First-principles data

PbHgS2 in No. 160, As on the S site (3-fold site), 25% As-doped by DFT-LDA -> calculated gap between filled and empty levels 0.000 eV
zabuyelite (lithium carbonate) in No. 15, (001) facet, 8.7 Å slab by DFT (PBEsol) -> ionization energy 5.87 eV
GaAl2P3 in P3m1, (11-20) surface, 7.7 Å film by revPBE -> electron affinity 4.11 eV
KNaBi8O12I2 in No. 71 by DFT (PBEsol) (remark: doubtful) -> hole mass (harmonic mean over directions) 1.515 m_e
tungsten diarsenide in No. 12 by DFT (PBE) -> calculated band gap 0.00 eV
PbSn4Se5(100) slab in No. 139, 4.2 Å slab by DFT (PBEsol) -> electron affinity 3.60 eV
epsilon-indium sulfide(10-11) slab, 11.0 Å slab by DFT (PBE) -> mean distance to the nearest neighbour 2.549 Å, distance between the film's outermost nuclei 9.601 Å, shortest distance between two atoms 2.529 Å
gray tin (tin), (111) facet, hydrogen-terminated film, 11.3 Å thick by DFT (PBEsol) (remark: doubtful: the gap is so narrow that the bands may be crossed or inverted) -> calculated band gap 0.06 eV; vs experimental value: bulk Sn (Fd-3m): band gap 0 eV (at an unstated temperature)